PdAu6In (I4/mmm) | PBEsol | volume: 17 Å³/atom
Mo-W-Pt compound MoWPt<sub>4</sub> (C2/m) | WC | density of states within about 0.2 eV of the Fermi level: 0.583 states/eV per atom
AuAs3O6 (P2/m) | PBEsol | volume: 13 Å³/atom
Hf-Nb-Tl compound Hf<sub>2</sub>NbTl (Cmcm) | r2SCAN | density: 13.05 g/cm³ | mean distance to the nearest neighbour: 2.911 Å | lattice constant a: 6.595 Å | lattice constant b: 10.13 Å | lattice constant c: 4.985 Å | mean distance from the Tl site to its 12 nearest neighbours: 3.123 Å
zirconium tungsten titanium carbide Zr<sub>2</sub>W<sub>3</sub>TiC<sub>6</sub> (P4mm), +2% biaxial strain in the (100) plane | r2SCAN | lattice constant c: 13.63 Å | density: 10.31 g/cm³ | mean distance to the nearest neighbour: 2.198 Å | shortest distance from Zr to its first shell of neighbours: 2.246 Å | longest distance from Zr to its first shell of neighbours: 2.350 Å | strain normal to the (100) plane: -1.325 %
Au-Mg compound Au<sub>2</sub>Mg (P6<sub>3</sub>/mmc) | SevenNet-l3i5 (machine-learned potential) | bulk modulus: 95 GPa
Sc2SSe2 (Immm) | PET-OMat-S (machine-learned potential) | shear modulus (Hill average): 32.41 GPa | Young's modulus (Hill average): 80.95 GPa | Poisson's ratio (Hill average): 0.249 | longitudinal speed of sound in a polycrystal: 4.951 km/s | transverse speed of sound in a polycrystal: 2.863 km/s | elastic Debye temperature: 330.3 K
NiAs-type IrSn (P6<sub>3</sub>/mmc) | PBEsol | volume: 19 Å³/atom; vs experiment: volume = 19.05 Å³/atom (diffraction)
Bi<sub>2</sub>Si<sub>3</sub>O<sub>9</sub> (P6<sub>3</sub>/m), +1.2% uniaxial strain along [1-100] | M11 | theoretical band gap: 10.7 eV
magnesium orthogermanate (I-42d), +3% biaxial strain in the (001) plane | PET-MAD-S 1.6 (machine-learned potential) | volume: 12 Å³/atom; vs experiment: unstrained Mg2GeO4 (Fd-3m): volume = 10.01 Å³/atom (diffraction)
C6H18AlCl3N2 (Pnma), +2% uniaxial strain along [100] | rVV10 | mean electron effective mass: 1.29 m_e
Mg-Zr-Pd compound MgZrPd<sub>2</sub> (P4/mmm) | LAK | density of states within about 0.2 eV of the Fermi level: 0.666 states/eV per atom | mean Fermi velocity: 4.661 10⁵ m/s | energy relative to the Fm-3m structure: 29.17 meV/atom